Simulation summary

PBEsol+D3(BJ) predicts that Mg2HgZn2Te5 [R3m] has a volume of 30.3 Å3/atom.

HSE predicts that Sc2TeSe3 [P1] has a volume of 26.2 Å3/atom.

MACE-MPA-0 (machine-learned potential) predicts that V8Pd [I4/mmm] has a volume of 13.5 Å3/atom.

GGA-PBEsol predicts that Ir4Ni [Immm] has a volume of 13.4 Å3/atom.

rigid-ion Morse (force field) predicts that cubic perovskite SrSiO3 (-2.4% uniaxial strain along [110]) has a volume of 10.4 Å3/atom. Measurements on unstrained SrSiO3 (C2/c) find a volume of 14.92 Å³/atom (293 K, diffraction).

r²SCAN predicts that Fe3Co4Ge [P4/mmm] has a volume of 11.6 Å3/atom.

HISS predicts that wurtzite CdO [P63mc] has a volume of 16.0 Å3/atom. Experiment gives CdO (Fm-3m) a volume of 12.94 Å³/atom (diffraction).

MACE-MPA-0 (machine-learned potential) gives BaLaAgS3 [Cmcm] a volume of 26.7 Å3/atom.

PET-MAD-S 1.6 (machine-learned potential) gives MgCd2WN4 [I-42m] a volume of 14.5 Å3/atom.

mBEEF gives CoIr7 [Fm-3m] a volume of 13.4 Å3/atom.

MACE-MPA-0 (machine-learned potential) predicts that NaTaN2 [R-3m] (at 10 GPa) has a volume of 11.5 Å3/atom.

PET-MAD-S 1.6 (machine-learned potential) predicts that wurtzite GaP (-0.8% uniaxial strain along [11-20]) has a volume of 20.1 Å3/atom. Experiment gives unstrained GaP (F-43m) a volume of 20.24 Å³/atom (diffraction).

SevenNet-0 (machine-learned potential) gives PrNiSi [P4/nmm] a volume of 19.5 Å3/atom.

HISS gives hexagonal close-packed Ti (-2.4% biaxial strain in the (10-10) plane) a volume of 16.6 Å3/atom. When unstrained Ti (P63/mmc) is measured, the volume is 17.66 Å³/atom (diffraction).

PET-OMAD-S (machine-learned potential) gives In2Ga5P6Sb [R3m] a volume of 22.7 Å3/atom.

HISS+SOC predicts that Ti2Ga [Cmcm] has a volume of 15.9 Å3/atom. Experimentally, Ti2Ga (P63/mmc) has a volume of 16.15 Å³/atom (diffraction).

GGA-PBEsol gives Ga2Al2AsN3 [P3m1] a volume of 13.8 Å3/atom.

optB88-vdW gives Rh3Ir [Pm-3m] a volume of 14.2 Å3/atom.

EAM (force field) predicts that W3Ta8Mo [Immm] (at 8 GPa) has a volume of 16.6 Å3/atom.

r2SCAN-L gives AlGa3N2P2 [P3m1] a volume of 15.7 Å3/atom.

GGA-PBEsol gives Ta8Au [I4/mmm] a volume of 17.5 Å3/atom.

PBEsol+D3(BJ) predicts that CuPt-type InAlP2 (at 6 GPa) has a volume of 21.1 Å3/atom.

B3LYP+SOC gives CdIn2GeSbAs3 [Cm] (-1.5% uniaxial strain along [010]) a volume of 29.7 Å3/atom.

r²SCAN predicts that V5Ag [Cmmm] has a volume of 13.9 Å3/atom.